Computed values

HfZr4O10 (space group I4/m), +1% biaxial strain in the (100) plane by r²SCAN -> energy relative to the unstrained cell 3.455 meV/atom, mean in-plane stress, positive in tension 4.979 GPa
hexagonal cadmium sulphide, -1.2% biaxial strain parallel to (11-20) by PBEsol (remark: doubtful) -> mean electronic relative permittivity 6.248, long-wavelength refractive index (mean over directions) 2.500 [measured: unstrained CdS (greenockite, P63mc): refractive index = 2.506 (at 589 nm); unstrained CdS (wurtzite, P63mc): electronic permittivity = 5.31]
BaSrZrSnO<sub>6</sub> (space group F-43m), -2% biaxial strain parallel to (001) by PET-MAD-S 1.6 (machine-learned potential) -> energy relative to the unstrained cell 13.50 meV/atom, mean in-plane stress, positive in tension -7.936 GPa
ScSbTe<sub>3</sub> (space group C2/m) by PET-OMAD-S (machine-learned potential) (remark: doubtful: it includes the strain energy of another functional's geometry) -> formation energy -0.60 eV per atom
MoS<sub>2</sub> (molybdenum disulphide), 2D sheet by HSE06 -> ionization potential 6.42 eV
Al<sub>4</sub>AsSb<sub>3</sub> (space group R3m), +2% biaxial strain parallel to (0001) by PBEsol -> hole mass (harmonic mean over directions) 0.437 m_e, energy relative to the unstrained cell 7.994 meV/atom, mean in-plane stress, positive in tension 2.260 GPa
SnO<sub>2</sub> (stannic oxide) (space group P6<sub>3</sub>mc) by r²SCAN -> calculated smallest direct gap 2.391 eV [measured: SnO2 (rutile, P42/mnm): band gap = 3.59 eV (direct forbidden)]
HfSiO<sub>4</sub> (hafnium orthosilicate) (space group P-6m2), +2% equibiaxial strain in (10-10), other strain components zero by r²SCAN -> calculated smallest direct gap 5.243 eV
TaNbO<sub>5</sub> (space group P2/m) by PBE+U -> calculated smallest direct gap 2.296 eV
WTeS<sub>6</sub> (space group P4/mmm) by PBEsol -> density of states within about 0.2 eV of the Fermi level 0.703 states/eV per atom
CuCoPtNi (space group Pmmm) by optB88-vdW (remark: doubtful) -> mean Fermi velocity 2.321 10⁵ m/s
SrRuO<sub>3</sub> (SRO) (space group I4/mcm) by PBEsol -> net magnetic moment 0.32 μB per atom [measured: SrRuO3 (orthorhombic perovskite, Pnma): saturation moment per atom = 0.28 μB]
CoNbO4 (space group Cmmm) by PBEsol -> formation energy -1.99 eV per atom
Zn<sub>2</sub>HfSnO<sub>6</sub> (space group R3), +1% biaxial strain parallel to (0001) by PBE -> volume 12.0 Å³ per atom
SnGe (space group Cm), +0.5% biaxial strain parallel to (001) by r²SCAN -> density of states within about 0.2 eV of the Fermi level 0.399 states/eV per atom
Ni<sub>9</sub>Ga<sub>3</sub>C (space group P4/mmm) by LDA (remark: doubtful: it includes the strain energy of another functional's geometry) -> formation energy -0.25 eV per atom
1T-hafnium disulphide, +1.6% biaxial strain parallel to (0001) by GW (G0W0@LDA) -> calculated band gap 1.99 eV [measured: unstrained HfS2 (P-3m1): band gap = 1.7 eV]
Ag2NiSn (space group Pm), +3.6% biaxial strain in the (001) plane by SevenNet-0 (machine-learned potential) -> volume 18.0 Å³ per atom
TaMo<sub>5</sub> (space group Cmmm), +1% biaxial strain parallel to (001) by MACE-MPA-0 (machine-learned potential) -> energy relative to the unstrained cell 5.752 meV/atom, mean in-plane stress, positive in tension 5.628 GPa
WSiC<sub>2</sub> (space group Pmn2<sub>1</sub>), +2.25% equibiaxial strain in (010), other strain components zero by PBEsol -> calculated band gap 0.00 eV
TiMoCu (space group F-43m), constrained to the TiMoAl lattice by PBEsol -> density of states within about 0.2 eV of the Fermi level 1.117 states/eV per atom, mean Fermi velocity 1.778 10⁵ m/s, spin polarisation near the Fermi level -30.65 %, largest spin moment on one atom 1.265 μB
KGdIr2S6 (space group P4/mmm) by HSE06 -> calculated band gap 0.00 eV
LiGaSTe (space group R3m) by PBEsol -> formation energy -0.77 eV per atom
NaLiTa2O6 (space group Fm-3m), at 2.5 GPa by PBEsol -> volume 12.1 Å³ per atom